Calculated properties

| Compound | Space group | Case | Theory | Result | measured |
|---|---|---|---|---|---|
| ScLiSiO₄ | C2/m | - | r2SCAN | D_calc 2.54 g/cm^3; E_hull (compound itself excluded from the hull) 183 meV per atom; crystal binding energy relative to isolated atoms 6.13 eV atom⁻¹ | - |
| CoRbO₂ | I-42d | - | r²SCAN+U fit to orders | magnon bandwidth W from a fit to the energies of magnetic configurations 150 meV; Curie-Weiss temperature from energy mapping -1448 K; magnon velocity from energy mapping 47.4 km s⁻¹; Néel temperature in the mean-field approximation from a fit to the energies of magnetic configurations 1160 K | - |
| PaLi₃Se₄ | C2/m | - | r²SCAN+rVV10 | net magnetic moment μ 0.00 μB per atom | - |
| Co₂Rb₅O₇ | Fmm2 | - | r²SCAN+U | maximum on-site magnetic moment 2.84 μ_B; magnetization 0.04 T | - |
| HfAgCsTe₃ | P2₁/m | - | r²SCAN+rVV10 | calculated E_gap 0.45 eV | - |
| GdPtSb | F-43m | - | r2SCAN | −ΔE_rxn for O₂ uptake 8.50 eV per molecule; first-step O₂ uptake by mass 4.2 % | - |
| Mn₃CuRbS₄ | Cmme | - | r2SCAN | maximum on-site magnetic moment 3.93 μ_B; magnetization 0.00 T; lowest energy among non-FM spin configurations, referenced to FM -414 meV per magnetic atom | - |
| Ba2MnO3 | P-1 | - | r²SCAN+U | mean atomic volume 18.0 A^3/atom | Ba2MnO3 (Cc): volume = 17.88 Å³/atom (diffraction) |
| SrAg₂SiS₄ | I-42m | - | r2SCAN | ΔHf -1.02 eV atom⁻¹ | - |
| strontium copper tellurate (Sr₂CuTeO₆) | I4/m | - | r2SCAN | D_calc 6.12 g/cm^3; E_hull (compound itself excluded from the hull) -5 meV per atom; crystal binding energy relative to isolated atoms 4.71 eV atom⁻¹ | - |
| NbTaS₂Cl₆ | Cc | - | r²SCAN+rVV10 | net magnetic moment μ 0.00 μB per atom | - |
| Pd₂BiKO₄ | P4/mmm | - | HSE06 | net magnetic moment μ 0.00 μB per atom | - |
| AcRbGeSe₄ | P2₁ | - | r²SCAN+rVV10 | D_calc 5.27 g/cm^3; crystal binding energy relative to isolated atoms 4.21 eV atom⁻¹ | - |
| Be₁₁C₄N₂ | I4/mmm | - | r2SCAN | mean atomic volume 7.3 A^3/atom | - |
| HgBaO₂ | P-31m | - | HSE06 | calculated E_gap 3.40 eV | - |
| Pt₃K₂O₈ | R-3m | without spin polarization | r²SCAN+rVV10 | D_calc 6.78 g/cm^3; crystal binding energy relative to isolated atoms 4.23 eV atom⁻¹; electronic density of states at the Fermi level N(EF) 0.062 per eV per atom | - |
| cubic perovskite YbRbF₃ | - | - | PBE | D_calc 5.32 g/cm^3; E_hull (compound itself excluded from the hull) -22 meV per atom; crystal binding energy relative to isolated atoms 4.47 eV atom⁻¹; electronic density of states at the Fermi level N(EF) 0.79 per eV per atom | - |
| Ag₂Li₁₀O₇ | I-4m2 | - | r2SCAN | ΔHf -1.58 eV atom⁻¹ | - |
| FeBeF₄ | Cmcm | - | r²SCAN+U | D_calc 3.39 g/cm^3; E_hull (compound itself excluded from the hull) 22 meV per atom | - |
| rubidium arsenide (Rb₃As) | P6₃/mmc | - | HSE06 | calculated minimum vertical gap between the valence and conduction bands 0.56 eV | - |
| Cd₂Rh₂Mg₃Sc₅ | F-43m | temperature: 1200 | PET-MAD, by classical dynamics at 300 K | linear thermal expansivity at room temperature by molecular dynamics using a universal machine-learned force field 14.0 ppm/K | - |
| SnCs₂S₃ | C2/m | - | DD-r²SCANH with spin-orbit coupling | calculated E_gap 4.74 eV | - |
| Au₃K₄F₁₃ | C2/m | - | r2SCAN | mean atomic volume 18.7 A^3/atom | - |
| scheelite-type potassium pertechnetate | - | - | r2SCAN | calculated minimum vertical gap between the valence and conduction bands 3.72 eV | - |